First-principles data

Compound & Symmetry & System & Method & Average volume per atom [Å3/atom] & lab value \\
\hline
BaSrHfTiO6 & F-43m & - & MACE-MPA-0 (machine-learned potential) & 13.6 & - \\
Ba$_{3}$Cd$_{3}$SiGe$_{2}$ & R32 & - & SevenNet-0 (machine-learned potential) & 31.4 & - \\
InAl$_{2}$N$_{3}$ & P3m1 & -4.5% biaxial strain parallel to (0001) & DFT-LDA & 11.0 & - \\
liberite (Li$_{2}$BeSiO$_{4}$) & - & uniaxial strain ∥ [010]: +2.25% & CHGNet 0.3.0+D3(BJ) (machine-learned potential) & 8.8 & unstrained Li2BeSiO4 (Pc): volume 8.88 Å³/atom (diffraction) \\
In & Im-3m & - & PET-MAD-S 1.6 (machine-learned potential) & 26.4 & In (I4/mmm): volume 25.49 Å³/atom (diffraction) \\
Nb$_{3}$Zr$_{2}$N$_{5}$ & R-3m & - & GGA-PBE & 11.3 & - \\
trigonal Mo₂SSeTe₂ & P3m1 & - & DFT-LDA & 20.7 & - \\
WNb$_{2}$ & P-3m1 & +0.5% biaxial strain parallel to (0001) & GGA-PBEsol & 16.8 & - \\